Simulation summary

Formula; Symmetry; Case; Method; Remark; Result; observed
Sn4S5Se3; #156; -; PBE+D3(BJ); -; V/N 24 A^3/atom; -
vanadyl arsenate (VAsO5); #31; -; PBE+D3(BJ); -; "a-axis lattice constant 3.596 Å; unit cell dimension b 4.673 Å; c 10.95 Å"; -
LaSi2NbO8; #119; neutral silicon vacancy (site 2 of 2), 36-atom supercell, referenced to the pure elements; GGA-PBEsol; -; E_form 9.2 eV; -
iron(II) sulfide (FeS); -; 2D sheet; r²SCAN; -; WF 4.9 eV; -
TaSiC2; #186; -; GGA-PBE; -; "c33 396.2 GPa; c44 58.07 GPa"; -
AlGa2BN2P2; #6; -; PET-OMat-S (machine-learned potential); -; ΔHf -0.4 eV per atom; -
Cd2STe; #156; sulfur-site antimony, with 16.7% antimony and +3% equibiaxial strain parallel to (0001) in the ordered crystal's frame; GGA-PBEsol; doubtful: the moment doesn't fit the electron count, so bands are partly filled on this k-mesh; "total magnetization of the cell 0.535 μ_B; max. atomic spin moment ms 0.107 μ_B"; -
L10 GaTi(110); -; 3.9 Å thick film; PET-OMat-S (machine-learned potential); -; E_surf 1.3 J m⁻²; -
NbTaScYO8; #3; -; r²SCAN; -; orientationally averaged effective hole mass (harmonic average) 1.991 m₀; -
InVC2; R3m; neutral V vacancy, 28-atom cell; GGA-PBEsol; -; "average outward breathing displacement of the defect's nearest neighbours 0.964 Å; max. displacement of host atoms 3.030 Å"; -
HfZrH4; Imma; Nb substituting for Zr (site 2 of 2), 1 in 4; GGA-PBEsol; -; substitutional energy 1.2 eV; -
Pd2Ir2GeSi; #156; -; LDA; doubtful: it includes the strain energy of another functional's geometry; ΔHf -0.3 eV per atom; -
thallium monoselenide (TlSe); #140; (101)-oriented surface, 7.8 Å thick film; GGA-PBE; doubtful: it includes the strain energy of another functional's geometry; E_surf 0.3 J m⁻²; -
MoWSe2Te2; #156; neutral tungsten-on-molybdenum antisite defect, 24-atom supercell; rev-vdW-DF2; -; "average outward breathing displacement of the defect's nearest neighbours 0.002 Å; max. displacement of host atoms 0.007 Å"; -
CdGeNAs; P3m1; neutral Ge vacancy, 36-atom cell; GGA-PBE; doubtful: the moment doesn't fit the electron count, so bands are partly filled on this k-mesh; "total magnetization of the cell 1.25 μ_B; max. atomic spin moment ms 0.336 μ_B"; -
BiSbS3; #8; 2D sheet, 2-layer slab; r²SCAN+rVV10; -; cleaving energy 0.2 J m⁻²; -
Hf-Ga compound Hf5Ga3; #193; -; GGA-PBEsol; doubtful: the average over energy may be far from the value at the Fermi level itself, and can even change the other way; density of states within about 0.4 eV of the Fermi energy 0.718 states/eV per atom; -
Heusler InAu2Lu; -; neutral lutetium vacancy, 32-atom supercell; GGA-PBEsol; -; density of states within about 0.4 eV of the Fermi energy 0.396 states/eV per atom; -
MgZn2S3 (magnesium zinc sulfide); #156; neutral sulfur vacancy (next to 4 Zn), +1% biaxial strain in the (0001) plane (cubic {111}), 24-atom supercell; LDA; -; "theoretical largest gap near EF 1.510 eV; theoretical E_LUMO − E_HOMO 1.510 eV"; -
MgCu2-type Ni2Sc; -; neutral scandium vacancy, 24-site supercell, μ_Ni at the Ni-rich limit; LDA; doubtful: it includes the strain energy of another functional's geometry; E_form 0.7 eV; -
NbReSi (niobium rhenium silicide); #189; -; GGA-PBEsol; -; "a-axis lattice constant 6.819 Å; c 3.278 Å; theoretical density 11.59 g cm⁻³; mean nearest-neighbour distance 2.524 Å; smallest interatomic separation 2.410 Å"; a = 6.719, c = 3.485 Å (hexagonal ZrNiAl-type, 300 K, powder XRD)
AgLi3PCl(11-20); #160; 3.5 Å thick film; HSE06@PBE; -; IP 3.9 eV; -
Ge2Si; #156; silicon-site gallium (site 3 of 4), with 8.33% gallium; GGA-PBEsol; -; theoretical E_LUMO − E_HOMO 0.000 eV; -
Zr2CN; #47; +3% biaxial epitaxial strain on (100), i.e. {110} referred to the cubic parent cell; r²SCAN; -; density of states within about 0.4 eV of the Fermi energy 0.241 states/eV per atom; -
zinc-blende SiGe(110); #216; 9.8-Å-thick slab passivated with hydrogen; revTPSS; -; electron affinity (EA) 3.5 eV; -
hafnium disulfide (HfS2); -; 2D sheet; GGA-PBE; -; IP 6.9 eV; -
CdNiSe2 (cadmium nickel selenide); #160; (11-20)-oriented surface, 6.1 Å thick film; GGA-PBE; -; "density of states within about 0.2 eV of the Fermi energy 0.767 states/eV per atom; spin polarisation near the Fermi level -24.82 %; max. atomic spin moment ms 0.823 μ_B"; -
1T-FeCl2; P-3m1; sheet, 3 layers; rev-vdW-DF2; -; "density of states within about 0.2 eV of the Fermi energy 0.804 states/eV per atom; spin polarisation near the Fermi level -100 %; max. atomic spin moment ms 3.498 μ_B"; -
Ba-Sr-Al compound Ba4SrAl9; #160; -; GGA-PBE; -; "theoretical density 3.794 g cm⁻³; mean nearest-neighbour distance 3.032 Å; a-axis lattice constant 6.027 Å; c 36.72 Å; mean Sr–neighbor distance (14 nearest neighbors) 3.513 Å; mean Ba–neighbor distance (14 nearest neighbors) 3.677 Å"; -
Al2Ga2TeSeS2; -; sheet; GGA-PBEsol; doubtful; IP 5.4 eV; -
rock-salt PbSe; Fm-3m; -; GGA-PBE; -; compression modulus 47 GPa; bulk modulus 47.7 GPa (cubic, from single-crystal elastic constants)
rock-salt lithium chloride; #225; -; HSE06@PBE; -; theoretical minimum vertical band gap 7.834 eV; band gap 9.5 eV (NaCl structure, approximate value)